Simulation summary

1. Ba4HfTiZr2O12 (I4/mmm): PBEsol volume 14.0 Å³/atom
2. beta-silicon carbide: LDA volume 10.1 Å³/atom [experiment: volume = 10.35 Å³/atom (diffraction)]
3. orthorhombic intermetallic WMo2 (Fmmm): PBE volume 15.9 Å³/atom
4. monoclinic ordered PdSbTe0.5Se0.5 (P21): r²SCAN volume 23.0 Å³/atom
5. monoclinic TiSiO4 (titanium orthosilicate) (P2/c): SevenNet-0+D3(BJ) (machine-learned potential) volume 10.0 Å³/atom
6. rhombohedral barium hafnium oxide BaHfO2 (R3m): SevenNet-0 (machine-learned potential) volume 20.5 Å³/atom
7. rhombohedral ordered K0.8Na0.2Cl (R-3m): PET-OMAD-S (machine-learned potential) volume 28.6 Å³/atom
8. hexagonal ordered Si1.5Ge1.5N4 (P-6): PET-OMat-S (machine-learned potential) volume 11.6 Å³/atom
9. ScAl3O6 (R3): MACE-MPA-0 (machine-learned potential) volume 9.4 Å³/atom
10. trigonal intermetallic FeNiCu (P3m1): SevenNet-l3i5 (machine-learned potential) volume 10.9 Å³/atom
11. NbVO5 (Pmc21): PBE volume 16.1 Å³/atom
12. monoclinic iridium cobalt germanide IrCoGe2 (P21): PBEsol volume 13.4 Å³/atom
13. tetragonal barium hafnium oxide Ba3HfO5 (I4/mcm): PBE volume 19.4 Å³/atom
14. rhombohedral GeSiCSn (R3m): SevenNet-l3i5 (machine-learned potential) volume 18.5 Å³/atom
15. AlSb (F-43m): SevenNet-0 (machine-learned potential) volume 30.2 Å³/atom [experiment: volume = 28.86 Å³/atom (diffraction)]
16. tetragonal intermetallic Fe5CoRhPd3 (P4mm): PBE volume 13.3 Å³/atom
17. orthorhombic titanium tin selenide TiSnSe4 (Pmn21): rVV10 volume 25.2 Å³/atom
18. monoclinic yttrium scandium indium nitride YSc2In2N5 (C2/m): PBEsol volume 12.3 Å³/atom
19. cristobalite-type AlPO4 (I-4): PBE volume 16.0 Å³/atom [experiment: AlPO4 (P3221): volume = 12.88 Å³/atom (298 K, diffraction)]
20. CuPt-ordered AlGaAs2 (R3m): MACE-MPA-0 (machine-learned potential) volume 23.5 Å³/atom
21. cubic GeC7 (P-43m): PBE volume 7.2 Å³/atom
22. Ag2AlF5 (P4/mmm): PBEsol volume 13.8 Å³/atom
23. Ti4VCN4 (Immm): PET-MAD-S 1.6 (machine-learned potential) volume 9.5 Å³/atom
24. monoclinic hafnium vanadium selenide HfVSe4 (P2/m): PBE+D3(BJ) volume 21.4 Å³/atom